Computed values

With DFT-PBEsol, we obtain for NaTl2InBr4 (P2/m) (remark: doubtful) a hole mass (harmonic mean over directions) of 0.268 m_e. Calculations on Bi4O7 (P-1) (+2% biaxial strain in the (001) plane) with DFT-HSE06 yield a calculated band gap of 2.20 eV. When unstrained Bi4O7 (P-1) is measured, the band gap is 1.82 eV (powder, UV-vis diffuse reflectance). Calculations on Cd2SnSe2Te (C2/m) with HSE12s yield a density of states within about 0.4 eV of the Fermi level of 0.119 states/eV per atom. Calculations on CaMg5Bi4 (P-3m1) with PET-MAD-S 1.6 (machine-learned potential) yield an elastic constant C44 of 18.20 GPa, a Poisson's ratio (Hill average) of 0.285, a longitudinal speed of sound in a polycrystal of 3.329 km/s, a transverse speed of sound in a polycrystal of 1.826 km/s and an elastic Debye temperature of 196.9 K. With DFT-PBEsol, we obtain for Ba3Sc2S6 (I4/mmm) a hole mass (harmonic mean over directions) of 0.610 m_e, a shear modulus (Hill average) of 24.88 GPa, a Young's modulus (Hill average) of 64.63 GPa, an elastic constant C11 of 94.15 GPa and an elastic constant C12 of 45.79 GPa. Calculations on ScIn2GaN4 (P3m1) with rev-vdW-DF2 (remark: doubtful: it includes the strain energy of another functional's geometry) yield a formation energy of -0.58 eV per atom. Calculations on LaBiScAlO6 (R3) with DFT-PBEsol (remark: without LO-TO splitting) yield a highest zone-center phonon of 705 cm⁻¹. With DFT-PBEsol, we obtain for ScZn3InO6 (R3m) (remark: without LO-TO splitting) a highest zone-center phonon of 665 cm⁻¹. With PET-OMat-S (machine-learned potential), we obtain for Eu2Cu2In (Immm) (remark: without LO-TO splitting) a highest zone-center phonon of 151 cm⁻¹. With DFT-r2SCAN, we obtain for GaBP2 (P3m1) a lowest optical phonon at the zone centre (negative if imaginary) of 74.52 cm⁻¹. Calculations on ZrTiN2 (Pmma) with SevenNet-0 (machine-learned potential) yield a volume of 11.1 Å³ per atom. Calculations on NbPt3 (P4/mmm) with BEEF-vdW yield a bulk modulus of 209 GPa. With DFT (LDA), we obtain for InB3N4 (P-43m) an electron effective mass of 0.90 electron masses. Calculations on LiRhSe2 (P-3m1) with DFT-PBEsol yield a hole mass (harmonic mean over directions) of 0.580 m_e, a shear modulus (Hill average) of 35.97 GPa, a Young's modulus (Hill average) of 90.70 GPa, an elastic constant C11 of 148.7 GPa and an elastic constant C12 of 54.13 GPa. Calculations on CoRuPd4Al6 (I4/mmm) with DFT-HSE06 (remark: doubtful: the cells may be in different spin or electronic states, so their differences needn't come from the stated change) yield a density of states within about 0.4 eV of the Fermi level of 0.223 states/eV per atom and a highest zone-centre vibration of the computed cell of 382.2 cm⁻¹. Calculations on Au3Al (Imm2) with DFT (LDA) yield a density of states within about 0.2 eV of the Fermi level of 0.282 states/eV per atom and a mean Fermi velocity of 10.03 10⁵ m/s. With DFT-PBEsol, we obtain for CdZn4SeTe4 (Imm2) a volume of 27.9 Å³ per atom. Calculations on β-Y2Si2O7 (+2% biaxial strain in the (001) plane, other dimensions held) with DFT-HSE06 yield a calculated smallest direct gap of 6.363 eV. Calculations on Al4B2As3Sb3 (P3m1) with TM yield a calculated band gap of 0.00 eV. With DFT-PBEsol, we obtain for IrNiSi2 (Pmm2) a volume of 12.4 Å³ per atom. With DFT-PBEsol, we obtain for Ni6Ga4AlSn (I4/mmm) a volume of 12.4 Å³ per atom. Calculations on GaAlO3 (P2_1/m) (on the lattice of ScAlO3) with DFT-HSE06 yield a calculated smallest direct gap of 4.461 eV. Experimentally, GaAlO3 (alloy, R-3c) has a band gap of 6.45 eV (film, XPS energy-loss onset). With DFT-r2SCAN, we obtain for LaCu2Zn2B (P4/mmm) a volume of 15.8 Å³ per atom. With r2SCAN+D3(BJ), we obtain for Re3S3Se2Te (P3m1) a density of states within about 0.2 eV of the Fermi level of 0.630 states/eV per atom, a spin polarisation near the Fermi level of 43.82 % and a largest spin moment on one atom of 0.857 μB. Calculations on BeZnTe2 (Pmc2_1) with WC yield a hole mass (harmonic mean over directions) of 0.310 m_e. Calculations on MgCdZn3S5 (R3m) with DFT-PBEsol (remark: without LO-TO splitting) yield a highest zone-center phonon of 388 cm⁻¹. Calculations on MgCd2O3 (P-3m1) (+1.5% biaxial strain in the (0001) plane) with N12 yield an energy relative to the unstrained cell of 3.484 meV/atom and a mean in-plane stress, positive in tension of 3.390 GPa. Calculations on Ba2LaRuO6 (R-3) (+2% uniaxial strain along [11-20], other dimensions held) with DFT-r2SCAN (remark: not the ground state; without LO-TO splitting) yield a highest zone-center phonon of 720 cm⁻¹. Calculations on LaRu2SiAs (I4mm) with DFT-PBEsol yield a bulk modulus of 141 GPa. Calculations on Cr6AlSi (P4/mmm) with DFT-r2SCAN (remark: doubtful) yield a formation energy of -0.09 eV per atom. With HSE12, we obtain for FrRuCl6 (R-3) (remark: not the ground state; doubtful) an electron effective mass of 2.21 electron masses. Calculations on Ga2TaAsO8 (Cmmm) (-3.6% biaxial strain in the (010) plane, other dimensions held) with DFT-PBEsol yield an energy relative to the unstrained cell of 60.46 meV/atom and a mean in-plane stress, positive in tension of -28.76 GPa.